compound  space group  case  method  remark  highest-frequency Γ mode without LO–TO splitting [cm-1]  experiment
Eu-Sc-Zn compound EuScZn4  Pmmm  -  r²SCAN  without LO-TO splitting  217  -
TiNbNi  I4mm  -  SevenNet-0 (machine-learned potential)  without LO-TO splitting  236  -
Zr-Bi compound Zr2Bi  I4/mmm  in the unit cell of Ti2Bi  GGA-PBEsol  without LO-TO splitting  270  -
Na2SrSnBr6 (sodium strontium tin bromide)  R3  -  r²SCAN  without LO-TO splitting  160  -
Ga4AlP3As2  R3m  -1.5% biaxial strain parallel to (10-10)  r²SCAN  without LO-TO splitting  439  -
cinnabar (mercury sulfide)  P3221  +0.75% [0001]/[1-100] shear strain  SevenNet-l3i5+D3(BJ) (machine-learned potential)  without LO-TO splitting  326  unstrained HgS (P3121): highest zone-centre phonon = 342 cm⁻¹ (Raman and infrared spectroscopy)
Cd3Zn3S2Te4  P3m1  -  GGA-PBEsol  without LO-TO splitting  307  -
La-Zn-Ga compound LaZn3Ga  I4mm  -  GGA-PBEsol  without LO-TO splitting  215  -
HfSn2GeO8  Cmm2  -  r²SCAN  without LO-TO splitting  796  -
K2Na2ThS4  C2/m  -  SevenNet-l3i5 (machine-learned potential)  without LO-TO splitting  282  -
zinc telluride (ZnTe)  P6422  -2.4% biaxial strain parallel to (11-20)  LDA  without LO-TO splitting  224  unstrained ZnTe (zinc blende, F-43m): highest zone-centre phonon = 177 cm⁻¹ (single crystal, 300 K, off-resonance Raman)
Mn-Fe-Co compound Mn2FeCo  Pmm2  at 4 GPa  MEAM (force field)  without LO-TO splitting  287  -